Computed values

r²SCAN gives ordered Sb₂S₁.₅Se₁.₅ (#10) (remark: doubtful: it includes the strain energy of another functional's geometry) a formation energy of -0.24 eV atom⁻¹.

HSE gives ScCuSTe (#25) (uniaxial ε_[001] = -3%, ε⊥ = 0) (remark: doubtful: the gap is so narrow that the bands may be crossed or inverted) a calculated Eg^dir of 0.438 eV.

GGA-PBEsol predicts that double perovskite cesium sodium yttrium chloride has a volumetric mass density of 3.246 g cm⁻³, a ⟨dNN⟩ of 2.847 Å, a unit cell dimension a of 10.65 Å and an average Y-site bond length (6 nearest neighbors) of 2.603 Å. In experiments on Cs2NaYCl6 (Fm-3m), a = 10.732 Å (elpasolite (cubic K2NaAlF6 type), powder X-ray diffraction).

GW (G₀W₀@PBE) predicts that B1 yttrium mononitride has a calculated Eg^dir of 1.061 eV. In experiments on it, the smallest direct gap is 1.45 eV (powder, optical absorption edge).

rigid-ion Morse (force field) predicts that Ba2ZrSnO6 (Fm-3m) has a V/N of 14.4 Å^3/atom.

GGA-PBEsol gives PbSi₅C₅Sn (#8) a volumetric mass density of 5.010 g cm⁻³, a ⟨dNN⟩ of 1.956 Å, a unit cell dimension a of 12.03 Å, a b-axis lattice constant of 3.171 Å, a unit-cell edge length c of 9.149 Å and a β angle of the conventional unit cell of 90.98 °.

GGA-PBEsol gives Ag3Al (Pmmn) a volumetric mass density of 9.000 g cm⁻³, a ⟨dNN⟩ of 2.805 Å, a unit cell dimension a of 4.592 Å, a b-axis lattice constant of 5.634 Å, a unit-cell edge length c of 5.000 Å and an average Ag-site bond length (12 nearest neighbors) of 2.841 Å. In experiments on Ag3Al (Mn type (cP20), P4332), the density is 8.7 g/cm³.

GGA-PBEsol predicts that Fe₂Ga (#65) (at a pressure of 9 GPa) has a unit cell dimension a of 3.978 Å, a b-axis lattice constant of 6.899 Å, a unit-cell edge length c of 2.466 Å, a volumetric mass density of 8.904 g cm⁻³, a ⟨dNN⟩ of 2.353 Å and a shortest Ga–X distance (X in the first shell) of 2.466 Å.

GGA-PBEsol gives ordered TiS₁.₂₅Te₀.₂₅Se₀.₅ (#8) a formation energy of -1.20 eV atom⁻¹.

r²SCAN predicts that ordered Ba₀.₅Sr₀.₅HfO₃ (#123) (+4.5% [001]/[110] shear strain) (remark: doubtful) has a mh* (harmonic average over directions) of 1.353 m0.

GGA-PBE gives MnGe₄Se₂Te₃ (#107) (uniaxial ε_[001] = +2%, ε⊥ = 0) a ⟨dNN⟩ of 2.778 Å, a shortest Ge–X distance (X in the first shell) of 2.607 Å and a maximum distance from Ge to its first-shell neighbors of 3.475 Å.

PET-MAD-S 1.6+D3(BJ) (machine-learned potential) predicts that Zn₆STe₅ (#8) has a Voigt–Reuss–Hill shear modulus of 25.59 GPa and a Hill-averaged Young's modulus of 66.07 GPa.